According to DFT (PBEsol), Au4GaHf (Cmmm) has a lattice constant a of 4.898 Å, a b-axis lattice constant of 8.654 Å, a unit-cell edge length c of 4.892 Å, a D_calc of 16.59 g/cm³ and an average nearest-neighbour interatomic distance of 2.830 Å.
At the DFT (PBEsol) level, AsF4K (C2) (remark: doubtful) shows a lattice constant a of 7.777 Å and an average nearest-neighbour interatomic distance of 1.994 Å.
At the r2SCAN meta-GGA level, Hg2Se3TeZn2 (Cm) ((001) in-plane biaxial strain of +1.2%) shows a lattice constant a of 14.34 Å, a b-axis lattice constant of 4.316 Å, a unit-cell edge length c of 7.289 Å, a D_calc of 6.725 g/cm³, an average nearest-neighbour interatomic distance of 2.535 Å and a shortest bond length from Se to its first coordination sphere of 2.442 Å.
At the HSE06 hybrid DFT level, Ga3Ge2O14SbSr3 (P321) shows a lattice constant a of 8.399 Å, a unit-cell edge length c of 5.128 Å, a D_calc of 5.104 g/cm³ and an average nearest-neighbour interatomic distance of 1.892 Å.
According to r2SCAN meta-GGA, Cs4AuCuAs2 (C2/m) (-0.75% uniaxial strain along [100]) has a lattice constant a of 7.736 Å, a b-axis lattice constant of 11.21 Å, a unit-cell edge length c of 6.607 Å, a D_calc of 5.459 g/cm³, an average nearest-neighbour interatomic distance of 3.002 Å and a shortest bond length from As to its first coordination sphere of 2.323 Å.
At the r2SCAN meta-GGA level, CaPbCdO2ICl (Cm) shows a lattice constant a of 12.61 Å, a b-axis lattice constant of 3.981 Å, a unit-cell edge length c of 7.639 Å, a D_calc of 5.633 g/cm³, an average nearest-neighbour interatomic distance of 2.415 Å and a β angle of the conventional unit cell of 121.6 deg.
According to HSE06 hybrid DFT, CdZn2Se3 (P3m1) (at 1.5 GPa) has a lattice constant a of 4.090 Å, a unit-cell edge length c of 10.11 Å, a D_calc of 5.443 g/cm³, an average nearest-neighbour interatomic distance of 2.476 Å, a shortest bond length from Se to its first coordination sphere of 2.441 Å and a longest Se bond length in the first coordination shell of 2.623 Å.
At the r2SCAN meta-GGA level, BrHSeTl2 (P2_1/m) ((001) in-plane biaxial strain of -1.2%) shows a lattice constant a of 6.516 Å, a b-axis lattice constant of 4.776 Å, a unit-cell edge length c of 9.495 Å, a D_calc of 6.734 g/cm³, an average nearest-neighbour interatomic distance of 2.450 Å and a shortest bond length from Br to its first coordination sphere of 3.086 Å.
According to r2SCAN meta-GGA, F2HTl (R-3m) (uniaxial [0001] strain of +0.5%) has a lattice constant a of 4.269 Å, a unit-cell edge length c of 14.76 Å, a D_calc of 5.204 g/cm³, an average nearest-neighbour interatomic distance of 1.552 Å, a shortest bond length from Tl to its first coordination sphere of 2.797 Å and a longest Tl bond length in the first coordination shell of 2.797 Å.
At the r2SCAN meta-GGA level, Au2Ga2LaZn (P-3m1) shows a lattice constant a of 4.398 Å, a unit-cell edge length c of 7.171 Å, a D_calc of 10.20 g/cm³ and an average nearest-neighbour interatomic distance of 2.718 Å.
At the r2SCAN meta-GGA level, TiNbGaC (P-3m1) shows a lattice constant a of 3.099 Å, a unit-cell edge length c of 13.51 Å, a D_calc of 6.575 g/cm³ and an average nearest-neighbour interatomic distance of 2.312 Å.
According to r2SCAN meta-GGA, MgLa2Y (P4mm) (-0.8% biaxial strain in the (001) plane) has a lattice constant a of 3.749 Å, a unit-cell edge length c of 9.305 Å, a D_calc of 4.966 g/cm³, an average nearest-neighbour interatomic distance of 3.430 Å, a shortest bond length from Y to its first coordination sphere of 3.297 Å and a longest Y bond length in the first coordination shell of 3.749 Å.
According to r2SCAN meta-GGA, GaP has a lattice constant a of 5.451 Å, a D_calc of 4.129 g/cm³, an average nearest-neighbour interatomic distance of 2.361 Å and a d_min(Ga–any atom) of 2.361 Å. As measured, it has a = 5.45 Å (zincblende, table headed low temperature) and a density of 4.13 g/cm³ (theoretical density).
According to r2SCAN meta-GGA, HfNb2N (P4/nmm) has a lattice constant a of 3.276 Å, a unit-cell edge length c of 11.24 Å, a D_calc of 10.41 g/cm³, an average nearest-neighbour interatomic distance of 2.329 Å, a shortest bond length from N to its first coordination sphere of 2.171 Å and a longest N bond length in the first coordination shell of 2.318 Å.
At the r2SCAN meta-GGA level, MgCd3S2Se2 (R3m) (at 6 GPa) shows a lattice constant a of 4.078 Å, a unit-cell edge length c of 40.23 Å, a D_calc of 5.019 g/cm³, an average nearest-neighbour interatomic distance of 2.486 Å, a shortest bond length from S to its first coordination sphere of 2.433 Å and a longest S bond length in the first coordination shell of 2.487 Å.
At the r2SCAN meta-GGA level, Al2SrZn2 (P4/mmm) shows a lattice constant a of 4.198 Å, a unit-cell edge length c of 5.781 Å, a D_calc of 4.438 g/cm³ and an average nearest-neighbour interatomic distance of 2.733 Å.
According to r2SCAN+D3(BJ), C2GeSi (P-6m2) (uniaxial [1-100] strain of +0.5%) has a lattice constant a of 3.157 Å, a unit-cell edge length c of 6.990 Å, a D_calc of 3.444 g/cm³, an average nearest-neighbour interatomic distance of 1.819 Å, a shortest bond length from Si to its first coordination sphere of 1.819 Å and a longest Si bond length in the first coordination shell of 1.823 Å.
According to r2SCAN meta-GGA, chalcopyrite AgSe2Tl has a lattice constant a of 6.177 Å, a unit-cell edge length c of 12.27 Å, a D_calc of 6.672 g/cm³, an average nearest-neighbour interatomic distance of 2.655 Å, a shortest bond length from Se to its first coordination sphere of 2.641 Å and a longest Se bond length in the first coordination shell of 2.697 Å.
At the r2SCAN meta-GGA level, gamma-NOTa (uniaxial [001] strain of -1.5%) shows a lattice constant a of 13.08 Å, a b-axis lattice constant of 3.866 Å, a unit-cell edge length c of 6.621 Å, a D_calc of 8.734 g/cm³, an average nearest-neighbour interatomic distance of 1.940 Å and a shortest bond length from Ta to its first coordination sphere of 1.899 Å. As measured, NOTa (C2/m) has a = 12.931, b = 3.874, c = 6.698 Å (powder X-ray diffraction, on the paper's own axes).
At the DFT (PBEsol) level, InPY2 (C2/m) shows a lattice constant a of 6.677 Å, a b-axis lattice constant of 3.855 Å, a unit-cell edge length c of 8.165 Å, a D_calc of 5.316 g/cm³, an average nearest-neighbour interatomic distance of 2.858 Å and an average distance from In to its 6 nearest neighbors of 3.227 Å.
According to r2SCAN meta-GGA, As3In4N (P3m1) (under an applied pressure of 1.5 GPa) has a lattice constant a of 4.094 Å, a unit-cell edge length c of 13.50 Å, a D_calc of 5.915 g/cm³, an average nearest-neighbour interatomic distance of 2.445 Å, a shortest bond length from In to its first coordination sphere of 2.157 Å and a longest In bond length in the first coordination shell of 2.629 Å.
At the r2SCAN+D3(BJ) level, HfS4Sn (Cm) shows a lattice constant a of 6.310 Å, a b-axis lattice constant of 3.646 Å, a unit-cell edge length c of 11.91 Å, a D_calc of 5.156 g/cm³, an average nearest-neighbour interatomic distance of 2.553 Å and an average distance from S to its 3 nearest neighbors of 2.554 Å.
According to r2SCAN meta-GGA, wurtzite MgTe (P6_3mc) has a lattice constant a of 4.573 Å, a unit-cell edge length c of 7.450 Å, a D_calc of 3.739 g/cm³, an average nearest-neighbour interatomic distance of 2.797 Å and an average distance from Te to its 4 nearest neighbors of 2.798 Å. Measurements on it find a = 4.53, c = 7.35 Å (wurtzite) and a density of 3.85 g/cm³ (wurtzite).
According to r2SCAN meta-GGA, Ca2ZnCd3Ga2Al2 (C2) has a lattice constant a of 6.054 Å, a b-axis lattice constant of 11.70 Å, a unit-cell edge length c of 6.056 Å, a D_calc of 5.236 g/cm³, an average nearest-neighbour interatomic distance of 2.719 Å and a β angle of the conventional unit cell of 90.51 deg.
At the r2SCAN+rVV10 level, Ge2SSe3Sn2 (Pm) ((001) in-plane biaxial strain of +1%) shows a lattice constant a of 4.582 Å, a b-axis lattice constant of 3.956 Å, a D_calc of 5.377 g/cm³, an average nearest-neighbour interatomic distance of 2.607 Å, a shortest bond length from Sn to its first coordination sphere of 2.622 Å and a longest Sn bond length in the first coordination shell of 2.755 Å.
According to r2SCAN meta-GGA, In3AlN4 (P-43m) has a lattice constant a of 4.837 Å, a D_calc of 6.273 g/cm³, an average nearest-neighbour interatomic distance of 2.008 Å, a shortest bond length from Al to its first coordination sphere of 1.916 Å and a longest Al bond length in the first coordination shell of 1.916 Å.
At the r2SCAN meta-GGA level, SnGe5Si2 (Cmm2) (+1.5% biaxial strain in the (001) plane) shows a lattice constant a of 8.212 Å, a b-axis lattice constant of 8.232 Å, a unit-cell edge length c of 5.665 Å, a D_calc of 4.666 g/cm³, an average nearest-neighbour interatomic distance of 2.473 Å and a shortest bond length from Ge to its first coordination sphere of 2.448 Å.
At the r2SCAN meta-GGA level, Ag2AuIn (Pmmm) shows a lattice constant a of 4.105 Å, a b-axis lattice constant of 4.107 Å, a unit-cell edge length c of 4.358 Å, a D_calc of 11.92 g/cm³ and an average nearest-neighbour interatomic distance of 2.903 Å.
At the r2SCAN meta-GGA level, CaAuLi (Imm2) (at 4.5 GPa) shows a lattice constant a of 4.374 Å, a b-axis lattice constant of 7.274 Å, a unit-cell edge length c of 7.557 Å, a D_calc of 6.740 g/cm³, an average nearest-neighbour interatomic distance of 2.727 Å and a shortest bond length from Li to its first coordination sphere of 2.555 Å.
According to r2SCAN meta-GGA, MgO2 (Pa-3) has a lattice constant a of 4.834 Å, a D_calc of 3.310 g/cm³ and an average nearest-neighbour interatomic distance of 1.685 Å. Measurements on it find a density of 3.3 g/cm³. Measurements on MgO2 (Pa-3) find a = 4.839 Å (nanostructure, powder XRD matched to a JCPDF card).
At the r2SCAN meta-GGA level, CMgN2 (R-3m) shows a lattice constant a of 3.255 Å, a unit-cell edge length c of 14.13 Å, a D_calc of 2.472 g/cm³, an average nearest-neighbour interatomic distance of 1.467 Å and an average distance from Mg to its 6 nearest neighbors of 2.192 Å. In the lab, it shows a = 3.273, c = 14.128 Å (powder X-ray diffraction).
According to r2SCAN meta-GGA, AlPSi (P3m1) ((0001) in-plane biaxial strain of -1.5%) has a lattice constant a of 3.802 Å, a unit-cell edge length c of 9.586 Å, a D_calc of 2.381 g/cm³, an average nearest-neighbour interatomic distance of 2.325 Å, a shortest bond length from Si to its first coordination sphere of 2.284 Å and a longest Si bond length in the first coordination shell of 2.474 Å.